PBEsol run on hexagonal YAuGe (P63mc, #186), on the lattice of LuAuGe (remark: doubtful) finished: e-ph resistivity at 300 K (I ∥ ab) = 51.81 μΩ cm, phonon-limited electrical resistivity ρc at 300 K = 136.7 μΩ cm, e-ph coupling constant = 0.186, 300 K electron mean free path = 40.66 nm
PBEsol run on rhombohedral Al2PAs (R3m, #160) finished: unit cell dimension a = 3.942 angstrom, lattice constant c = 19.32 angstrom, crystallographic density Dx = 3.064 g/cc, average nearest-neighbor distance = 2.393 angstrom
LDA run on rhombohedral CdBeSSe (R3m, #160) finished: hole effective mass (harmonic mean over directions) = 0.370 m₀
PBEsol run on CsICl2 (R-3m) finished: lowest ω_opt(Γ) (< 0 if imaginary) = 41.71 1/cm
HSE06@PBE run on rhombohedral MgGeN2 (R3m, #160), +1.2% biaxial strain in the (0001) plane finished: calculated energy gap = 1.3 eV; vs measured: MgGeN2 (Pna21): band gap 4.28 eV (film, optical transmittance)
MACE-MPA-0 (machine-learned potential) run on cubic TiMo (Pm-3m, #221) (remark: without LO-TO splitting) finished: top zone-centre optical mode = 218 1/cm
PBEsol run on shandite Ni3Sn2S2, at 5 GPa finished: volume = 15 Å3/atom; vs measured: Ni3Sn2S2 (R-3m) at ambient pressure: volume 16.19 Å³/atom (diffraction)
HSE06 run on A-type Sc2O3 finished: calculated energy gap = 5.2 eV; vs measured: Sc2O3 (Ia-3): band gap 6.3 eV